At the r2SCAN+rVV10 level, CoNbTe<sub>2</sub> (Cmce, no. 64) shows a volume per atom of 22.7 Å³/atom. Experimentally, it has a volume of 22.05 Å³/atom (diffraction).